Computed values

When CsCl-type ZnY (+2% biaxial strain in the (111) plane) is calculated with DFT (PBEsol), the lattice constant a is 3.555 Å, the crystallographic density D_x is 5.706 g/cm3, the average distance from each atom to its closest neighbor is 3.017 Å, the minimum first-shell distance around Zn is 3.017 Å, the longest Zn–X distance (X = first-shell neighbor) is 3.099 Å and the perpendicular strain ε_⊥ along the (111) normal is -1.028 %. When unstrained ZnY (Pm-3m) is measured, a = 3.577 Å. When Hg₂Cd₃S₃Se₂ in No. 160 is calculated with DFT (PBE), the bulk modulus B is 48 GPa. We ran EAM (force field) on MoSi2-type Ni₂Ta (at 6 GPa) (remark: doubtful: it relaxed to a cell whose proportions differ from the given one's by over 8%) and found that its average volume per atom is 12.2 A^3/atom. In experiments on Ni2Ta (I4/mmm) at ambient pressure, the volume is 13.23 Å³/atom (diffraction). When ScYB₂O₆ in No. 148 is calculated with DFT (PBE), the hole eff. mass (directional harmonic avg.) is 1.657 m0. When Co₂GeSi in No. 123 (at 8 GPa) is calculated with DFT (PBE), the average volume per atom is 11.2 A^3/atom. When cubic strontium titanate in No. 221 (at 4 GPa) is calculated with revPBE, the average volume per atom is 12.1 A^3/atom. In experiments on SrTiO3 (Pm-3m) at ambient pressure, the volume is 11.91 Å³/atom (diffraction). We ran DFT (PBEsol) on InNi₂Sb in No. 4 (at 6 GPa) and found that its electronic density of states near the Fermi level (within about 0.2 eV) is 0.433 states/eV per atom. When NiMo₂ in No. 225 is calculated with MS2, the electronic density of states near the Fermi level (within about 0.2 eV) is 1.169 states/eV per atom. When Al₃Co₄Si in No. 146 (-0.8% biaxial strain in the (0001) plane) is calculated with DFT (PBEsol), the electronic density of states near the Fermi level (within about 0.2 eV) is 0.807 states/eV per atom and the maximum local spin moment is 0.000 Bohr magnetons. When Hf₅CN₄ in No. 166 is calculated with PET-MAD-S 1.6 (machine-learned potential) (remark: without LO-TO splitting), the highest-frequency Γ mode without LO–TO splitting is 592 cm^-1. We ran GFN1-xTB (tight binding) on Ga2AlAs3 in I-4m2 (+3% uniaxial strain along [110]) and found that its average volume per atom is 23.5 A^3/atom. We ran PET-OMAD-S (machine-learned potential) on Hf₂Si₂PCl in No. 99 and found that its formation energy from the elements is -0.93 eV per atom.